Simulation summary

With r2SCAN, we obtain for ZrInSb2 (space group Amm2, orthorhombic) an e-ph coupling constant of 0.356 and an electronic MFP λ_e (T = 300 K) of 11.86 nm.
Calculations on Mg2ZrO4 (space group C2/m) with optPBE-vdW yield an atomic volume of 13.2 A^3/atom.
With MACE-MPA-0 (machine-learned potential), we obtain for MnNiSi4 (space group P4/mmm, tetragonal) an atomic volume of 13.0 A^3/atom.
With HSE06, we obtain for Cd2Be4S3Se3 (space group P3m1, trigonal) (remark: without LO-TO splitting) a top zone-centre optical mode of 647 cm^-1.
Calculations on NaHSe (space group Cc, monoclinic) with HSE06 yield a computed energy gap of 3.72 eV.
Calculations on NbV2Zn3 (space group C2/m, monoclinic) (on the lattice of NbV2Al3) with HSE06 yield a near-Fermi-level density of states (DOS, window half-width ≈ 0.2 eV) of 0.511 states/eV per atom.
With vdW-DF2, we obtain for SrAu2ZnSn (space group I-4m2, tetragonal) (remark: doubtful: it relaxed to a cell whose proportions differ from the given one's by over 8%) a formation energy from the elements of -0.57 eV/atom.
Calculations on Cu2HgO4 (space group I41/amd, tetragonal) with PBEsol yield a computed energy gap of 0.40 eV.
Calculations on VGa (space group Cmcm, orthorhombic) (-1.5% biaxial strain in the (001) plane) with PBEsol yield an atomic volume of 13.5 A^3/atom.
With r2SCAN, we obtain for TaPdCu4 (space group F-43m, cubic) a formation energy from the elements of -0.10 eV/atom.
Calculations on Lu6N3S2O (space group C2/m, monoclinic) with r2SCAN yield an average nearest-neighbor distance at the 6-coordinate Lu site of 2.481 Å.
Calculations on Ni3In (space group Pm-3m) (+2% uniaxial strain along [110], other dimensions held) with PBEsol yield a net magnetic moment μ of 0.18 μB per atom.
Calculations on FeNiCu2 (space group P4mm) with r2SCAN+rVV10 yield an atomic volume of 11.2 A^3/atom.
With HSE06, we obtain for Sc4Se3STe2 (space group C2, monoclinic) a computed minimum direct band gap of 1.895 eV.
With HSE06, we obtain for TiNbVBi (space group I4/mmm) (+1% biaxial strain in the (100) plane) a lowest zone-center optical phonon frequency (negative if imaginary) of 80.94 cm^-1.
With PBEsol, we obtain for SrMnGe (space group P4/nmm, tetragonal) (-1% uniaxial strain along [001]) a near-Fermi-level density of states (DOS, window half-width ≈ 0.2 eV) of 0.679 states/eV per atom, a near-E_F spin polarization of -33.17 %, a largest atomic spin magnetic moment of 2.292 Bohr magnetons, an elastic strain energy of 0.212 meV atom⁻¹ and a σ (uniaxial, tension positive) of -0.290 GPa. Experimentally, unstrained SrMnGe (P4/nmm) has an ordered moment of 3.29 μB (for Mn, at a low temperature, by neutron diffraction).
With MACE-MPA-0 (machine-learned potential), we obtain for Hf4RhZn (space group P4/mmm, tetragonal) (+1% biaxial strain in the (001) plane) a lowest zone-center optical phonon frequency (negative if imaginary) of 58.51 cm^-1.
Calculations on YCoIn5 (space group P4/mmm, tetragonal) with AM05 yield a near-Fermi-level density of states (DOS, window half-width ≈ 0.2 eV) of 0.351 states/eV per atom.
Calculations on AlBNAs (space group R3m, rhombohedral) (-2% biaxial strain in the (11-20) plane) with PBEsol on HSE06 bands with spin–orbit coupling (remark: doubtful) yield a μ_p at 300 K (isotropic average) of 300.9 cm² V⁻¹ s⁻¹, an average hole mobility in the strained plane at 300 K of 293.8 cm² V⁻¹ s⁻¹ and a hole mobility μ_⊥ at 300 K (perpendicular to the strain plane) of 315.1 cm² V⁻¹ s⁻¹.
With HSE06, we obtain for Al2In (space group Pmmn, orthorhombic) (on the lattice of Mg2In) a near-Fermi-level density of states (DOS, window half-width ≈ 0.2 eV) of 0.470 states/eV per atom.
Calculations on GeO2 (space group Pbca) (on the lattice of TiO2) with PBEsol (remark: doubtful) yield a direction-averaged optical dielectric constant of 4.898 and a long-wavelength index of refraction (isotropic average) of 2.213. In the lab, unstrained GeO2 (P42/mnm) shows an electronic permittivity of 4.4 (along c). In the lab, unstrained GeO2 (amorphous) shows a refractive index of 1.6 (glass).
Calculations on Sc3RuAl2 (space group P4/mmm, tetragonal) with mBEEF yield a near-Fermi-level density of states (DOS, window half-width ≈ 0.4 eV) of 0.352 states/eV per atom.
Calculations on Mg4SnSe2Te3 (space group R3m, rhombohedral) (+2% biaxial strain in the (0001) plane, other dimensions held) with r2SCAN yield an elastic strain energy of 7.536 meV atom⁻¹ and an average of the two in-plane principal stresses (tension taken as positive) of 2.296 GPa.
Calculations on Ti2NbIn (space group Cmmm, orthorhombic) with HISS yield a computed energy gap of 0.00 eV.